Calculated properties

Calculations on ordered BaZr0.5Ti0.5O3 [Amm2, #38] (+3% biaxial strain parallel to (001)) with hybrid DFT (HSE06) yield a calculated band gap of 4.15 eV. When unstrained BaZr0.5Ti0.5O3 (alloy, Pm-3m) is measured, the band gap is 3.3 eV (diffuse reflectance).
Calculations on CsLiO [P63/mmc] with HSEsol yield a calculated band gap of 2.98 eV.